Calculations on ZnSiN2 (R3m) with MACE-MPA-0 (machine-learned potential) yield an arithmetic mean of the Voigt and Reuss shear moduli of 86.75 GPa, an E_VRH of 221.0 GPa, a single-crystal elastic constant C11 of 294.4 GPa, a single-crystal elastic constant C12 of 105.5 GPa, a single-crystal elastic constant C13 of 75.36 GPa and a single-crystal elastic constant C33 of 367.9 GPa.
Calculations on a (001)-oriented surface of scrutinyite-type SnO2 (thickness t = 5.3 Å) with GGA-PBE yield an electron affinity of 6.5 eV. Experimentally, SnO2 (P42/mnm) has an electron affinity of 4.9 eV.
Calculations on a Ga atom occupying a Si lattice site in fluorite-type CoSi2 (1-in-16 replacement) with GGA-PBEsol yield a DOS within ~0.4 eV of EF of 0.396 states/eV per atom.
Calculations on a Pt atom occupying a Ni lattice site in CoNiGeSi3 (R3m) (1-in-4 replacement) with AM05 yield a DOS within ~0.4 eV of EF of 0.243 states/eV per atom.
With GGA-PBEsol, we obtain for the neutral Si vacancy (site 3 of 3) in ordered Ge0.7Si0.3 (R3m) (30 atoms per supercell) an average outward displacement of the defect's nearest neighbors of -0.302 angstrom and a largest displacement magnitude among host-lattice atoms of 0.342 angstrom.
Calculations on a (110) film of indium antimonide (InSb) (around 14 angstroms thick, outermost antimony swapped out for arsenic) with HSE yield an ionization energy of 4.9 eV.
With vdW-DF, we obtain for sodium platinum selenide (NaPt2Se3) (P6_3mc) (remark: doubtful: it includes the strain energy of another functional's geometry) a ΔHf of -0.5 eV per atom.
Calculations on monoclinic Nb6C5 (C2/m) with SevenNet-0 (machine-learned potential) yield a ΔHf of -0.6 eV per atom.
Calculations on a neutral H interstitial in tantalum titanium silicide (Ta3TiSi8) (C222) (24 atoms per supercell) with GGA-PBEsol yield a DOS within ~0.4 eV of EF of 0.315 states/eV per atom.
Calculations on a (110)-oriented surface of Fe-Ni compound Fe2Ni (I4/mmm) (thickness t = 3.5 Å) with GGA-PBEsol yield a net spin moment of 2.2 μ_B/atom.
Calculations on a (110)-oriented surface of zinc-blende GaAs (thickness t = 8.0 Å) with revTPSS yield a theoretical E_gap of 1.0 eV. Measurements on bulk GaAs (F-43m) find a band gap of 1.4 eV (300 K).
Calculations on a (0001)-oriented surface of yttrium oxide (Y2O3) (R-3c) (thickness t = 5.0 Å) with HSE06@PBE yield a theoretical Eg (direct) of 3.863 eV. Experimentally, bulk Y2O3 (bixbyite, Ia-3) has a band gap of 5.5 eV.